Compound; Space group; System; Theory; Remark; Result; lab value
BaSrCrTaO6; F-43m; at 2 GPa; HSE12; not the ground state; net magnetic moment μ 0.30 μB/atom; -
MAX-phase V2CGe; -; at 3 GPa; DFT (PBEsol); -; electrical resistivity at 300 K 21.8 μΩ cm; V2CGe (P63/mmc) at ambient pressure: resistivity = 21 μΩ cm (295 K)
altaite (PbTe); -; +2.25% uniaxial strain along [110]; GFN1-xTB (tight binding); -; "ΔE vs. the undeformed cell 2.524 meV/atom; stress along the uniaxial loading direction (positive for tension) 1.211 GPa"; -
RbIO3; Pmn21; -; r2SCAN meta-GGA; -; "mean clamped-ion dielectric constant 3.319; mean long-wavelength refractive index 1.822"; -
W3As4; I4/mmm; -; SevenNet-0 (machine-learned potential); doubtful: it relaxed to a cell whose proportions differ from the given one's by over 8%; formation energy 0.02 eV per atom; -
SnGe4Si; Imm2; at 1.5 GPa; HSE06 hybrid DFT; -; lowest optical phonon frequency at Γ (imaginary shown as negative) 64.91 cm-1; -
InGaGe2O7; Imma; -; DFT-LDA; -; computed band-gap energy 1.21 eV; -
SrGaH5; F-43m; -; DFT-LDA; -; average volume per atom 9.8 Å³/atom; -
YAuGa; P63/mmc; -; DFT-LDA; -; average volume per atom 19.6 Å³/atom; -
WRh3; P63/mmc; -; SOGGA; -; lowest optical phonon frequency at Γ (imaginary shown as negative) 114.2 cm-1; -
BaWF6; Fm-3m; -; DFT (PBEsol); without LO-TO splitting; highest optical phonon frequency at Γ 626 cm-1; -
La5YSc2O12; P1; -; SG4; -; average volume per atom 15.7 Å³/atom; -
CsKTeBr4I2; I-4m2; -; HSE06 hybrid DFT; doubtful: the cell and its end members may not have kept one structure; excess enthalpy over a mechanical mixture of I4/mmm Cs2TeBr4I2 and I4/mmm K2TeBr4I2 2.361 meV/atom; -
Li2AgAsS4; I-42m; +1.5% biaxial strain in the (100) plane; PET-OMat-S (machine-learned potential); -; "ΔE vs. the undeformed cell 1.139 meV/atom; mean biaxial stress (tension positive) 0.574 GPa"; -
Pt2CuZn5; I4/mmm; -; MACE-MPA-0 (machine-learned potential); without LO-TO splitting; highest optical phonon frequency at Γ 200 cm-1; -
Be2SeTe; I-42d; -; r2SCAN meta-GGA; -; "C13 45.41 GPa; C33 116.1 GPa; C44 60.43 GPa; isotropic Poisson ratio (VRH) 0.214; longitudinal wave velocity of the polycrystalline aggregate 5.337 km s⁻¹; transverse sound velocity vt of the polycrystalline aggregate 3.220 km s⁻¹"; -
Na2GeN2; I4/mmm; -1.5% biaxial strain in the (100) plane; SOGGA; without LO-TO splitting; highest optical phonon frequency at Γ 971 cm-1; -
VPt3; Pm-3m; -1% uniaxial strain along [111]; DFT (PBEsol); doubtful; mean carrier speed at the Fermi energy 2.511 10⁵ m/s; -
ZnTlInSnP4; I-4; -; LDA (VWN); doubtful: it includes the strain energy of another functional's geometry; excess enthalpy over a mechanical mixture of I-42m ZnIn2SnP4 and I-42m ZnTl2SnP4 0.567 meV/atom; -
TiBr3; R-3; -; rVV10; -; formation energy -1.51 eV per atom; formation enthalpy = -131.5 kcal/mol, or -1.426 eV/atom (BiI3 type, 298 K)
TiIr5; Cmmm; -; DFT (PBEsol); -; lowest optical phonon frequency at Γ (imaginary shown as negative) 113.7 cm-1; -
Ti3Pd2; I4/mmm; -; WC; -; N(E) within ~0.2 eV of EF 1.186 states/eV per atom; -
MnZnGa; P4/nmm; -; DFT-LDA; -; "N(E) within ~0.2 eV of EF 0.692 states/eV per atom; spin polarization around the Fermi energy -33.90 %; largest on-site spin moment 2.418 μB"; -
Ti4Ta4SiGe3; Amm2; on the lattice of Zr4Ta4SiGe3; HSE06 hybrid DFT; -; N(E) within ~0.4 eV of EF 0.457 states/eV per atom; -
CoPt2Ni; P2/m; -; r2SCAN meta-GGA; -; "N(E) within ~0.2 eV of EF 0.576 states/eV per atom; mean carrier speed at the Fermi energy 4.677 10⁵ m/s; spin polarization around the Fermi energy -41.82 %; largest on-site spin moment 2.112 μB"; -
InSc3O6; R-3; -; r2SCAN meta-GGA; -; "theoretical density 4.535 g/cm³; mean distance to the closest neighbouring atom 2.064 Å; lattice parameter a 5.435 Å; c-axis length 14.84 Å; ⟨dNN⟩ (Sc site, 6-fold coordination) 2.138 Å"; -
PbCd3Se3Te; Pmm2; -3% biaxial strain in the (010) plane; MACE-MPA-0+D3(BJ) (machine-learned potential); -; "ΔE vs. the undeformed cell 5.814 meV/atom; mean biaxial stress (tension positive) -0.880 GPa"; -
TiHfO4; I41/a; on the lattice of TiGeO4; PBEsol+SOC; -; lowest optical phonon frequency at Γ (imaginary shown as negative) 58.59 cm-1; -
monoclinic ZnMoO4; -; -3% biaxial strain in the (100) plane; HSE06 hybrid DFT; -; "lattice parameter a 4.826 Å; lattice parameter b 5.613 Å; c-axis length 4.707 Å; theoretical density 5.869 g/cm³; mean distance to the closest neighbouring atom 1.831 Å; minimum first-shell distance around Mo 1.755 Å"; "ZnMoO4 (P2/c): a = 4.698, b = 5.738, c = 4.896 Å (single crystal, 293 K, single-crystal X-ray diffraction, on the paper's own axes); unstrained ZnMoO4 (P-1): density = 4.34 g/cm³"
Na2Cu2ZrS4; C2/m; -; HSE06 hybrid DFT; -; computed direct band gap 0.844 eV; -
CaGa2P2O7; R32; on the lattice of CaGa2As2O7; HSE06 hybrid DFT; -; "mean distance to the closest neighbouring atom 1.740 Å; ⟨dNN⟩ (P site, 3-fold coordination) 1.642 Å"; -
Mn2CoZn; P4mm; -; HSE06 hybrid DFT; -; lowest optical phonon frequency at Γ (imaginary shown as negative) 145.1 cm-1; -